Simulation summary

orthorhombic TlK$_2$PO$_4$ (Imm2), under biaxial strain of +1.5% in the (001) plane by DFT-r2SCAN -> cell volume per atom 17.5 Å3/atom
monoclinic C$_4$S$_6$ (P2$_1$/c), P = 1.5 GPa by rVV10 -> cell volume per atom 17.3 Å3/atom
L12 Cu3Ag (Pm-3m) by EAM (force field) -> cell volume per atom 13.5 Å3/atom
orthorhombic Ti$_2$Cl$_3$Br$_3$ (Amm2) by r²SCAN+D3(BJ) -> cell volume per atom 25.8 Å3/atom
monoclinic Ag$_3$Cs$_2$I$_2$Br$_3$ (C2/m) by DFT-HSE06 -> cell volume per atom 37.9 Å3/atom
RuFe3Al4 (P4/mmm) by DFT-HSE06 (remark: doubtful: it relaxed to a cell whose proportions differ from the given one's by over 8%) -> cell volume per atom 13.5 Å3/atom
cubic AlIrZrSr (F$\bar{4}$3m) by DFT-HSE06 -> cell volume per atom 19.3 Å3/atom
monoclinic BiBa$_2$SbO$_6$ (Cm) by SevenNet-l3i5+D3(BJ) (machine-learned potential) -> cell volume per atom 16.1 Å3/atom; vs experiment: BiBa2SbO6 (R-3): volume = 15.66 Å³/atom (diffraction)
trigonal TiZr$_2$S$_4$Se$_2$ (P3m1), +3% uniaxial deformation along [11$\bar{2}$0] by HSE06+D3 -> cell volume per atom 23.3 Å3/atom
cubic Cd$_3$BeS$_4$ (P$\bar{4}$3m) by PET-MAD-S 1.6 (machine-learned potential) -> cell volume per atom 22.0 Å3/atom
monoclinic Al$_3$Cu$_2$CoTaScLi (Pm) by BEEF-vdW -> cell volume per atom 15.4 Å3/atom
tetragonal In$_3$Fe$_2$Mn (P4/mmm) by DFT-r2SCAN (remark: not the ground state; doubtful: it relaxed to a cell whose proportions differ from the given one's by over 8%) -> cell volume per atom 17.3 Å3/atom
cubic TiCaSe$_3$ (Pm$\bar{3}$m) by SevenNet-l3i5 (machine-learned potential) -> cell volume per atom 25.1 Å3/atom
monoclinic Al$_3$CuPt$_4$ (P2/m) by HSE03 -> cell volume per atom 14.1 Å3/atom
Sr2RuAlO6 (Fm-3m) by DFT-r2SCAN (remark: not the ground state) -> cell volume per atom 11.4 Å3/atom
Heusler MnCo2Sb (Fm-3m) by DFT-PBEsol -> cell volume per atom 13.0 Å3/atom
rhombohedral TaZrHfSe$_6$ (R3) by r²SCAN+D3(BJ) -> cell volume per atom 24.0 Å3/atom
Lu2Cu2SrPbS6 (Amm2) by DFT-PBEsol -> cell volume per atom 20.2 Å3/atom
monoclinic KRbO$_6$ (C2/m) by DFT-PBEsol -> cell volume per atom 16.9 Å3/atom
triclinic Al$_2$In$_2$Cu$_4$S$_6$TeSe (P1) by MACE-MPA-0 (machine-learned potential) -> cell volume per atom 21.8 Å3/atom
rhombohedral Sb$_4$Te$_3$ (R$\bar{3}$m), -3% uniaxial deformation along [11$\bar{2}$0] by DFT-PBEsol (remark: doubtful: it relaxed to a cell whose proportions differ from the given one's by over 8%) -> cell volume per atom 30.7 Å3/atom
Cs2RbVOF5 (I4mm) by DFT-r2SCAN -> cell volume per atom 19.4 Å3/atom
cubic Cu$_{16}$Rh$_4$TiTa$_3$ (P$\bar{4}$3m), P = 2 GPa by SevenNet-l3i5 (machine-learned potential) -> cell volume per atom 12.7 Å3/atom
cubic FeLuSr$_2$O$_6$ (Fm$\bar{3}$m) by PBEsol+U -> cell volume per atom 12.6 Å3/atom